{"formula": "rhombohedral Hf2Se3", "sg": "#148", "xc": "SCAN", "DOS within ~0.2 eV of E_F [states/eV per atom]": 0.356}
{"formula": "orthorhombic Ti5Co6Nb", "sg": "#65", "xc": "r2SCAN", "unit-cell parameter a [Å]": 4.241, "cell length b [Å]": 12.73, "cell parameter along the c axis [Å]": 6.021, "crystal density [g/cm^3]": 7.005, "average distance from each atom to its closest neighbor [Å]": 2.579}
{"formula": "rhombohedral Sb2Se2Te", "sg": "#166", "case": "at 0.5 GPa", "xc": "LDA", "theoretical minimum direct band gap [eV]": 0.340}
{"formula": "Pb2Mg2SSe3", "sg": "P4mm", "xc": "SG4", "harmonic average of the effective mass of holes over crystal directions [m_0]": 0.336}
{"formula": "SnTaS2Te2", "sg": "P3m1", "xc": "vdW-DF2", "remark": "doubtful: this method may have relaxed the cell to another structure than the given one", "ΔH_f [eV/atom]": -0.37}
{"formula": "rhombohedral CrB2", "sg": "#166", "xc": "r2SCAN", "atomic volume [Å3/atom]": 7.8, "lab value": "CrB2 (P6/mmm): volume 7.82 Å³/atom (diffraction)"}
{"formula": "monoclinic ordered MoS0.25Se0.75Te", "sg": "#8", "case": "+3.6% shear strain between [010] and [100]", "xc": "r²SCAN+rVV10", "average distance from each atom to its closest neighbor [Å]": 2.563, "shortest Te–neighbor distance in the first coordination shell [Å]": 2.700, "first-shell Te bond distance (max.) [Å]": 2.735}
{"formula": "tetragonal ordered GaTe0.5S0.5", "sg": "#123", "xc": "PET-OMat-S (machine-learned potential)", "remark": "without LO-TO splitting", "highest-frequency Γ mode without LO–TO splitting [cm-1]": 195}
{"formula": "orthorhombic Rh5Ta", "sg": "#65", "xc": "r2SCAN", "ΔH_f [eV/atom]": -0.42}
{"formula": "Cr2OTeCl2", "sg": "Pmmn", "case": "at 1 GPa", "xc": "PBEsol+DMFT", "largest local d moment surviving at long times in the paramagnet [μ_B]": 4.050, "largest instantaneous d-shell magnetic moment [μ_B]": 4.152}
{"formula": "tetragonal HfSrSb", "sg": "#139", "xc": "PBEsol", "theoretical band gap [eV]": 0.00}
{"formula": "tetragonal TiZnN2", "sg": "#122", "xc": "LDA", "ΔH_f [eV/atom]": -1.12}
{"formula": "Pd8Te", "sg": "I4/mmm", "case": "+1.5% uniaxial strain along [110]", "xc": "r2SCAN", "average lateral strain [%]": -0.702}
{"formula": "hexagonal Fe2CuAuO4", "sg": "#187", "xc": "LAK", "total magnetic moment per atom [μ_B/atom]": 1.25}
{"formula": "KAuSe", "sg": "Cmcm", "xc": "LDA", "remark": "doubtful: it relaxed to a cell whose proportions differ from the given one's by over 8%", "atomic volume [Å3/atom]": 26.9, "lab value": "volume 29.27 Å³/atom (diffraction)"}
{"formula": "AgCuSnTe3", "sg": "P21/m", "case": "-1.6% uniaxial strain along [100]", "xc": "r2SCAN", "DOS within ~0.4 eV of E_F [states/eV per atom]": 0.440, "strain-induced change in total energy [meV per atom]": 1.349, "uniaxial stress (+ tensile, − compressive) [GPa]": -0.955}